Computed values

| formula | space group | system | observed | functional | remark | result |
|---|---|---|---|---|---|---|
| BP | F-43m | on the lattice of BAs | BP (F-43m): smallest direct gap = 4.25 eV (film, photo- and electroreflectance) | DFT (LDA) | - | calculated direct gap E_g,dir 3.214 eV |
| Cs2IBr | Fm-3m, no. 225 | - | - | DFT (PBEsol) | - | G_Hill 6.90 GPa; Hill Young's modulus E_H 17.75 GPa; elastic constant C11 26.91 GPa; elastic constant C12 7.42 GPa; elastic constant C44 5.45 GPa |
| Sn3SiGe4 | P3m1, no. 156 | - | - | GFN1-xTB (tight binding) | without LO-TO splitting | highest optical phonon frequency at Γ 286 cm-1 |
| MgZnZr4O10 | Amm2 | - | - | rigid-ion Morse (force field) | - | lowest ω_opt(Γ) (< 0 if imaginary) -51.71 cm-1 |
| Sr3V2O8 | R-3m | - | - | WC | - | effective mass of electrons 1.97 m₀ |
| ZnTe (zinc telluride) | P6_422, no. 181 | - | ZnTe (F-43m): volume = 28.22 Å³/atom (diffraction) | AM05 | - | atomic volume 25.3 Å3/atom |
| Mg3CdHgSSe4 | Pm, no. 6 | -1.2% biaxial strain in the (001) plane | - | DFT (PBEsol) | - | d_max from Cd to its first coordination shell 2.633 angstrom; ε_zz (z normal to the (001) plane) 1.094 % |
| CsGaOSe | Pmm2, no. 25 | - | - | DFT (PBEsol) | - | a 3.405 angstrom; length of lattice vector b 4.038 angstrom; unit-cell edge length c 7.262 angstrom; theoretical density 4.949 g cm⁻³; average nearest-neighbour interatomic distance 2.287 angstrom; minimum distance from Se to its nearest neighbors 2.429 angstrom |
| cubic perovskite CsPbBr3 | - | +3% uniaxial strain along [110] | unstrained CsPbBr3 (Pm-3m): volume = 40.45 Å³/atom (diffraction) | PET-MAD-S 1.6 (machine-learned potential) | - | atomic volume 42.2 Å3/atom |
| CdZnO2 | P-4m2 | +1.5% uniaxial strain along [100], other dimensions held | - | DFT (PBEsol) | without LO-TO splitting | highest optical phonon frequency at Γ 484 cm-1 |
| TaNbN (tantalum niobium nitride) | P4/nmm, no. 129 | -2% biaxial strain in the (110) plane | - | DFT (PBE) | - | calculated band gap E_g 0.00 eV |
| TiMoN2 (titanium molybdenum nitride) | P-6m2, no. 187 | P-6m2 order with 6% unlike pairs | - | DFT (PBEsol) | doubtful: it includes the strain energy of another functional's geometry | energy difference ΔE with respect to the P-6m2 arrangement having 12% dissimilar-atom pairs 9.318 meV atom⁻¹ |
| Pd-Ni-Ag-Sn compound PdNiAg2Sn4 | P-3m1, no. 164 | - | - | SevenNet-l3i5 (machine-learned potential) | - | G_Hill 16.28 GPa; Hill Young's modulus E_H 45.36 GPa; elastic constant C11 86.88 GPa; elastic constant C12 69.26 GPa; elastic constant C13 53.79 GPa; elastic constant C33 108.7 GPa |
| YCo4B (yttrium cobalt boride) | P6/mmm, no. 191 | - | ordered moment = 0.6 μB (powder, for Co, neutron diffraction) | DFT (PBEsol) | - | density of electronic states g(E) within roughly 0.4 eV on either side of the Fermi level 1.135 states/eV per atom; spin polarization near the Fermi level -52.90 %; highest spin moment of any atom 1.565 μB |
| HgCd2ZnO4 (mercury cadmium zinc oxide) | P3m1, no. 156 | - | - | MACE-MPA-0 (machine-learned potential) | without LO-TO splitting | highest optical phonon frequency at Γ 497 cm-1 |
| HfNbCl6 (hafnium niobium chloride) | Fm-3m, no. 225 | - | - | DFT (PBE) | - | density of electronic states g(E) within roughly 0.2 eV on either side of the Fermi level 0.745 states/eV per atom |
| In5GaTe2Se4 | - | isolated sheet, -3% biaxial strain in its plane | - | DFT (PBEsol) | - | average nearest-neighbour interatomic distance 2.617 angstrom; thickness t measured between outermost atomic centres 5.707 angstrom; minimum distance from Ga to its nearest neighbors 2.462 angstrom; d_max from Ga to its first coordination shell 2.600 angstrom |
| B3N2P | Imm2, no. 44 | +3% shear strain between [001] and [100] | - | HSE06@PBE | - | calculated direct gap E_g,dir 1.669 eV |
| RbNiF3 (rubidium nickel fluoride) | Pm-3m, no. 221 | - | RbNiF3 (6H, P63/mmc): saturation moment per atom = 0.152 μB | DFT (PBE) | - | net spin moment 0.00 μB per atom |
| ω-Ti | - | -0.8% biaxial strain in the (11-20) plane | - | GFN1-xTB (tight binding) | without LO-TO splitting | highest optical phonon frequency at Γ 284 cm-1 |
| beta-CoAl | - | - | - | DFT (r2SCAN) | - | atomic volume 11.2 Å3/atom |
| corundum-type In2O3 | R-3c | - | - | optB88-vdW | doubtful: it includes the strain energy of another functional's geometry | total energy with respect to the Ia-3 structure 20.87 meV atom⁻¹ |
| KLiBi2O6 (potassium lithium bismuth oxide) | R32, no. 155 | - | - | DFT (PBEsol) | - | lowest ω_opt(Γ) (< 0 if imaginary) -179.0 cm-1 |
| TaWCN | Cm | +1.5% uniaxial strain along [010] | - | DFT (PBEsol) | - | a 7.585 angstrom; length of lattice vector b 2.964 angstrom; unit-cell edge length c 5.037 angstrom; theoretical density 15.28 g cm⁻³; average nearest-neighbour interatomic distance 2.178 angstrom; minimum distance from W to its nearest neighbors 2.184 angstrom |
| Ti3MoRuCo | P4mm | +0.5% biaxial strain in the (001) plane | - | DFT (PBE) | - | a 3.093 angstrom; unit-cell edge length c 9.195 angstrom; theoretical density 7.541 g cm⁻³; average nearest-neighbour interatomic distance 2.656 angstrom; minimum distance from Mo to its nearest neighbors 2.685 angstrom; d_max from Mo to its first coordination shell 2.712 angstrom |
| WMo3S6Te2 | Imm2 | +1.5% biaxial strain in the (010) plane | - | optB86b-vdW | - | calculated direct gap E_g,dir 0.510 eV |
| BaPd2Sb2 (barium palladium antimonide) | P4/mmm, no. 123 | -1% biaxial strain in the (001) plane | - | DFT (r2SCAN) | - | calculated band gap E_g 0.00 eV |
| hexagonal WSi2 | P6_222, no. 180 | -4.5% biaxial strain in the (0001) plane | - | DFT (PBE) | - | lowest ω_opt(Γ) (< 0 if imaginary) 150.2 cm-1 |
| SnPtS4 | - | sheet, +2.4% biaxial strain in its plane | - | PW91 | - | calculated direct gap E_g,dir 1.772 eV |
| rhombohedral LiNbO3 | R3c, no. 161 | +3% biaxial strain in the (11-20) plane | unstrained LiNbO3 (R3c): smallest direct gap = 3.9 eV (single crystal, 298 K, direct transition) | PBE0@PBE | - | calculated direct gap E_g,dir 5.964 eV |
| ScPtSb (scandium platinum antimonide) | F-43m, no. 216 | on the lattice of ScNiSb | - | DFT (r2SCAN) | - | effective mass of electrons 1.09 m₀ |
| Sn2LaNbO6 | Fm-3m | - | - | DFT (PBEsol) | - | theoretical density 6.000 g cm⁻³; average nearest-neighbour interatomic distance 2.215 angstrom; a 8.553 angstrom; average Sn-site bond length (12 nearest neighbors) 3.029 angstrom |